Q: What does PET-OMat-S (machine-learned potential) give for B2 RuSi (-1% (001) biaxial strain)?
A: The strain energy E_s is 4.475 meV atom⁻¹ and the half-trace of the in-plane stress tensor (compression negative) is -5.713 GPa.

Task: estimate the PBE+D3(BJ) result for In3GaTe2Se2 (space group P3m1) (-1.2% (0001) biaxial strain).
Answer: strain energy E_s 1.915 meV atom⁻¹ and half-trace of the in-plane stress tensor (compression negative) -0.836 GPa

Q: What does LDA give for Li7TaO6 (space group R3) ([0001] axis strained uniaxially by -1.5%)?
A: The computed minimum direct band gap is 4.724 eV.

Task: estimate the LAK result for L12 AuCu3 (space group Pm-3m) (+2.25% [110]/[001] shear strain).
Answer: density of electronic states g(E) within roughly 0.2 eV on either side of the Fermi level 0.269 states/eV per atom and Fermi-surface average of v_F 9.190 10⁵ m/s

Task: estimate the PBE result for a two-dimensional (2D) nanosheet of WMo3SeTe7 (under an in-plane biaxial strain of +0.5%) (remark: doubtful).
Answer: work function 3.75 eV

Task: estimate the PBEsol result for Co6PdNi (space group Pm) (-4.5% (001) biaxial strain, out-of-plane dimension fixed).
Answer: net magnetization 1.31 μB per atom

Task: estimate the PBEsol result for BaSrZr2O6 (space group Amm2) (+1.12% [100]/[010] shear strain).
Answer: electron band mass 0.54 m0

Experimentally, PdSn4 (Ccce) has a formation enthalpy of -135 kJ/mol.
Task: estimate the r2SCAN+rVV10 result for PdSn4 (space group Ccce).
Answer: formation energy per atom -0.19 eV per atom

Task: estimate the r²SCAN result for LiRuZn2 (space group Fm-3m).
Answer: density of electronic states g(E) within roughly 0.2 eV on either side of the Fermi level 0.441 states/eV per atom and Fermi-surface average of v_F 5.331 10⁵ m/s

In experiments on unstrained BaCl2 (Pnma), the density is 3.9 g/cm³ (298 K).
Q: What does PBE give for fluorite-type BaCl2 ([001] axis strained uniaxially by -1.5%)?
A: The mass per unit volume is 3.478 g/cc, the average nearest-neighbor distance is 3.185 Å, the shortest Cl–X distance (X in the first shell) is 3.185 Å, the longest Cl–X distance (X = first-shell neighbor) is 3.185 Å and the mean transverse normal strain is 0.399 %.

Task: estimate the revPBE result for FeSnF4 (space group Cmmm) (keeping the FeCoF4 lattice).
Answer: net magnetization 0.67 μB per atom

Task: estimate the r²SCAN result for Ru2PdNiSi8 (space group P2/m).
Answer: density of electronic states g(E) within roughly 0.4 eV on either side of the Fermi level 0.338 states/eV per atom